Simulation summary

[r2SCAN+rVV10] thallium antimony telluride [R3m, no. 160]: volume per atom = 33.9 Å³/atom [measured: TlSbTe2 (R-3m): volume = 32.93 Å³/atom (diffraction)]
[HSEsol] YAg2Zn2 [I4/mmm]: calculated VBM–CBM gap = 0.00 eV
[HSE06] Ti2TaCd [Fm-3m]: calculated VBM–CBM gap = 0.00 eV
[r²SCAN] CuPt-type InAlP2, at 2 GPa: unit cell dimension a = 3.985 Å, c-axis lattice parameter = 19.57 Å, theoretical density = 3.771 g/cc, nearest-neighbor distance averaged over all atoms = 2.392 Å, distance from phosphorus to the closest atom in its first coordination shell = 2.337 Å, d_max from P to its first coordination shell = 2.536 Å
[optB88-vdW] CdSiN2 [I-42d, no. 122], -2.4% biaxial strain in the (001) plane: E(ε) − E(0) = 9.661 meV/atom, mean biaxial stress (tension positive) = -5.469 GPa
[TASK] BaSrTa2N2O4 [I4mm, no. 107]: calculated minimum vertical band gap = 2.393 eV [measured: BaSrTa2N2O4 (alloy, Pm-3m): band gap = 1.95 eV (diffuse reflectance)]
[PBEsol] Ca-Rh-Ni compound CaRhNi [Imma, no. 74]: frequency of the lowest Γ-point optical mode (negative values denote imaginary frequencies) = 116.6 cm-1, EPC constant λ = 0.245, mean free path le of conduction electrons at room temperature = 7.569 nm
[r2SCAN+D3(BJ)] palladium dioxide [P63mc, no. 186]: frequency of the lowest Γ-point optical mode (negative values denote imaginary frequencies) = 42.88 cm-1, mean phonon thermal conductivity κph at a temperature of 300 K = 203.5 W m-1 K-1, κ_lat ⊥ c at room temperature = 303.2 W m-1 K-1, Tr(κL)/3 at room temperature with zero isotopic mass variance = 250.9 W m-1 K-1
[HSE12] Ga2BAs3 [I-4m2, no. 119]: calculated minimum vertical band gap = 1.615 eV
[PBEsol] Y2O2ClI [P4mm, no. 99]: frequency of the lowest Γ-point optical mode (negative values denote imaginary frequencies) = 67.26 cm-1, ⟨ε∞⟩ = 4.555, mean phonon thermal conductivity κph at a temperature of 300 K = 3.114 W m-1 K-1, κ_lat ⊥ c at room temperature = 4.470 W m-1 K-1, c-axis lattice thermal conductivity at room temperature = 0.404 W m-1 K-1, Tr(κL)/3 at room temperature with zero isotopic mass variance = 3.122 W m-1 K-1
[r²SCAN] CdZn4Se2Te3 [R3m, no. 160], +2% uniaxial strain along [1-100]: calculated minimum vertical band gap = 0.629 eV
[r2SCAN+rVV10] tetracobalt nitride [Pm-3m, no. 221], -3% biaxial strain in the (111) plane: magnetic moment = 1.33 μB per atom